Computed values

According to r2SCAN, Na₂LiTl₂Br₅ (sodium lithium thallium bromide) (C2/m, #12) has a total (electronic + ionic) dielectric constant of 18.7. According to r2SCAN, Mg2CdZnSe4 (Cm) (+0.8% biaxial strain in the (001) plane) has a total (electronic + ionic) dielectric constant of 8.2. According to PBEsol, AlSr₂O₃H (I4mm, #107) (at 3 GPa) has a total (electronic + ionic) dielectric constant of 11.3. At the SG4 level, Mg₅S₄Te (I4̄m2, #119) shows a total (electronic + ionic) dielectric constant of 7.2. According to r²SCAN+D4, SrMg₂H₆ (strontium magnesium hydride) (P3̄1m, #162) has a total (electronic + ionic) dielectric constant of 13.6. At the PBEsol level, rutile GeO2 (P42/mnm) (+1.5% shear strain between [001] and [110]) shows a total (electronic + ionic) dielectric constant of 14.1. In experiments on unstrained GeO2 (P42/mnm), the static permittivity is 14.5 (single crystal, in the basal plane, infrared reflectance). At the PBEsol level, FrBrCl (C2/m) (at 3 GPa) shows a total (electronic + ionic) dielectric constant of 8.1. According to r2SCAN, In2AlGaP3As (Cm) (-1% biaxial strain in the (010) plane) has a total (electronic + ionic) dielectric constant of 11.8. At the r2SCAN level, KSc₂NbO₆ (potassium scandium niobium oxide) (R3, #146) (on the lattice of KLu2NbO6) shows a total (electronic + ionic) dielectric constant of 24.0. At the PBEsol level, Bi₂InTl₃Ba₄As₂ (Cm, #8) (remark: doubtful) shows a total (electronic + ionic) dielectric constant of 19.7. At the PBEsol level, Bi₂Ge₂O₇ (C2/m, #12) (at 12 GPa) shows a total (electronic + ionic) dielectric constant of 27.2. At the r2SCAN level, CuPS3 (P42/mnm) (+3.6% uniaxial strain along [001], other dimensions held) shows a total (electronic + ionic) dielectric constant of 8.6. According to PBEsol, Li₄SrSb₂ (lithium strontium antimonide) (R3̄m, #166) has a total (electronic + ionic) dielectric constant of 17.0. According to r2SCAN, RbLi₂PSe₃S (Cm, #8) has a total (electronic + ionic) dielectric constant of 7.4. According to PBEsol, NbSrNO₂ (P4mm, #99) (+3% shear strain between [100] and [001]) has a total (electronic + ionic) dielectric constant of 33.5. According to r2SCAN, Cs2InCl5 (I4mm) has a total (electronic + ionic) dielectric constant of 5.8.